First-principles data

## Br2Ca3IP [P4/mmm], with the lattice vectors of Ca3AsIBr2
r2SCAN+D3(BJ)+SOC results
calculated energy band gap: 1.74 eV

## Al2BP3 [P3m1], -0.5% (0001) biaxial strain
rSCAN results
calculated energy band gap: 1.29 eV

## tetragonal zircon BVO, +1.5% (001) biaxial strain
HISS results
calculated energy band gap: 4.54 eV

## HfK2SnTe4 [P2/m]
mBEEF results
calculated energy band gap: 0.17 eV

## HfO2 [Pmn21], +1.12% shear strain between [100] and [010]
HSE06 results
calculated energy band gap: 5.47 eV
measured: unstrained HfO2 (P21/c): band gap 5.9 eV

## Al5AsGaP5 [Cm], +1% (001) biaxial strain
HISS results
calculated energy band gap: 2.48 eV

## Cu2Pt [Fm-3m]
HSE06 results
calculated energy band gap: 0.00 eV

## AgGeTi6 [P-6m2], with the lattice vectors of Ti6AgSn
HISS results
calculated energy band gap: 0.00 eV

## Mg2OS [Pmmn], +1.6% (001) biaxial strain
r2SCAN+D3(BJ) results
calculated energy band gap: 3.94 eV

## ZnAl2O4 spinel [Fd-3m], -2.25% uniaxial strain along [111], other dimensions held
GGA-PBEsol results
calculated energy band gap: 4.02 eV

## barium fluorosilicate [Fm-3m]
HSE06 results
calculated energy band gap: 9.18 eV

## Ti2V3 [Fmmm]
GGA-PBEsol results
calculated energy band gap: 0.00 eV